CaGa2Sb2O7 (space group R32); DFT-LDA; conduction-band effective mass 0.85 m₀
La6 Lu1 O2 Sc1 (space group Fm-3m), under biaxial strain of +0.5% in the (001) plane; rMS-RPBEl; theoretical VBM–CBM gap 0.00 eV
Si3 Sn5 (space group Amm2); MACE-MPA-0 (machine-learned potential); formation energy from the elements 0.14 eV per atom
Au2 P1 Rb1 Se4 (space group I222), pressure: 1.5 GPa; HISS; volume per atom 27.7 Å^3/atom
Ni2 Rh1 Ti1 (space group I4/mmm), with the lattice vectors of TiRhCu<sub>2</sub>; r2SCAN meta-GGA; avg. NN distance r<sub>NN</sub> 2.525 Å; average distance from the Ni site to its 12 nearest neighbors 2.646 Å
In1 Mg1 Zr2 (space group Pmmm); HISS (remark: without LO-TO splitting); top zone-centre optical mode 254 cm⁻¹
half-Heusler ZrIrAs (space group F-43m); r2SCAN meta-GGA; K<sub>0</sub> 171 GPa
B4 Hf1 Ta1 (space group P6/mmm); HSE06 hybrid DFT (remark: doubtful: it includes the strain energy of another functional's geometry); formation energy from the elements -0.93 eV per atom
Cd3 Se4 Sn2 Te1 (space group R3m); PET-OMAD-S (machine-learned potential); elastic stiffness coefficient c<sub>44</sub> 29.61 GPa; Poisson's ratio (Hill) 0.323; longitudinal wave speed c<sub>L</sub> in a polycrystal 3.557 km/s; speed of sound (shear waves, polycrystal) 1.818 km/s; θ<sub>D</sub> from elastic constants 207.9 K
Cd1 S3 Zn2 (space group P3m1), under biaxial strain of +2.4% in the (11-20) plane; PET-OMAD-S (machine-learned potential); strain energy 9.295 meV per atom; average in-plane stress (σ<sub>xx</sub> + σ<sub>yy</sub>)/2 (tensile > 0) 2.912 GPa
N4 Nb1 Ti1 Zr2 (space group P3m1); PET-OMat-S (machine-learned potential) (remark: without LO-TO splitting); top zone-centre optical mode 647 cm⁻¹
Fe7 Ga1 (space group I4/mmm); r2SCAN meta-GGA; unit cell dimension a 4.065 Å; c-axis lattice parameter 11.51 Å; calculated density 8.043 g/cm³; avg. NN distance r<sub>NN</sub> 2.475 Å; d<sub>min</sub>(Fe–first shell) 2.462 Å; longest Fe bond length in the first coordination shell 2.949 Å
GaWO4F (space group P4/nmm); PET-OMat-S (machine-learned potential); volume per atom 13.9 Å^3/atom
Au1 S2 Sc1 (space group R3m); GGA-PBEsol; lowest q = 0 optical phonon frequency ν<sub>opt</sub> (minus sign if imaginary) -63.54 cm⁻¹
Ge2 Si4 W1 Zr2 (space group C222), with the lattice vectors of Ta<sub>2</sub>WGe<sub>2</sub>Si<sub>4</sub>; HSE06 hybrid DFT; theoretical VBM–CBM gap 0.00 eV
antifluorite Li<sub>2</sub>O, ε_[001] = +1.5%, uniaxial; GGA-PBEsol; theoretical VBM–CBM gap 4.82 eV [experiment: unstrained Li2O (Fm-3m): band gap 8.0 eV]
c-BN, ε_[001] = +1.2%, uniaxial; PBEsol+D3; lowest q = 0 optical phonon frequency ν<sub>opt</sub> (minus sign if imaginary) 1072 cm⁻¹
La1 Ni1 Si2 (space group R3m), with the lattice vectors of SrNiSi<sub>2</sub>; WC; DOS within ~0.2 eV of E<sub>F</sub> 0.576 states/eV per atom; average Fermi velocity 3.517 10⁵ m/s
Ba1 La1 N1 O1 (space group R3m); GGA-PBEsol (remark: doubtful); static dielectric constant ε<sub>0</sub> 81.3
In1 Ni1 Rh1 Zr1 (space group F-43m); HSE06 hybrid DFT; lowest q = 0 optical phonon frequency ν<sub>opt</sub> (minus sign if imaginary) 102.2 cm⁻¹
Mo1 Ti3 (space group P4/nmm); r2SCAN meta-GGA; volume per atom 16.7 Å^3/atom
C4 Ge1 Si4 Sn1 (space group I-4), ε_[001] = +0.75%, uniaxial; PET-OMat-S+D3(BJ) (machine-learned potential); volume per atom 13.1 Å^3/atom
Nb2VZn (space group P4/mmm); PET-OMat-S (machine-learned potential); K<sub>0</sub> 148 GPa
CdRuF6 (space group R-3); r2SCAN meta-GGA; formation energy from the elements -2.16 eV per atom
SrW2Si2C (space group P4/mmm); SOGGA11; elastic stiffness coefficient c<sub>33</sub> 187.8 GPa; elastic stiffness coefficient c<sub>44</sub> 87.25 GPa; Poisson's ratio (Hill) 0.205; longitudinal wave speed c<sub>L</sub> in a polycrystal 5.647 km/s; speed of sound (shear waves, polycrystal) 3.441 km/s; θ<sub>D</sub> from elastic constants 439.8 K
As4 Cd1 In2 Si1 (space group I-42m); GGA-PBEsol; K<sub>0</sub> 61 GPa
Al1 Ir1 Rh1 Zn1 (space group F-43m), under biaxial strain of -2.4% in the (110) plane; HSEsol+SOC; DOS within ~0.2 eV of E<sub>F</sub> 0.184 states/eV per atom; average Fermi velocity 11.76 10⁵ m/s; strain energy 23.65 meV per atom; average in-plane stress (σ<sub>xx</sub> + σ<sub>yy</sub>)/2 (tensile > 0) -12.81 GPa
Mg8Te7O (space group P3m1); GGA-PBEsol; volume per atom 29.3 Å^3/atom
Ge2 Hf1 O8 Pb1 (space group Cmmm); PET-OMAD-S (machine-learned potential) (remark: without LO-TO splitting); top zone-centre optical mode 766 cm⁻¹
Ca1 Cr4 Mn1 Se8 (space group F-43m); HSE06 hybrid DFT; theoretical VBM–CBM gap 1.35 eV
Sr2Ag (space group Pnnm), at 1 GPa; HSE06 hybrid DFT; volume per atom 42.6 Å^3/atom
Al7N3Sb4 (space group R3); AM05 (remark: doubtful); conduction-band effective mass 0.48 m₀